DFT results

double perovskite NaLa2TaO6, sheared by +2.25% between the [010] and [100] axes
functional: DD-RSH-CAM
calculated band gap E_g: 7.10 eV

AgNCO (Cmcm, No. 63), (100) in-plane biaxial strain of -2%
functional: rVV10
calculated band gap E_g: 1.98 eV
observed: unstrained AgNCO (Cmcm): optical gap 4.0 eV (optical)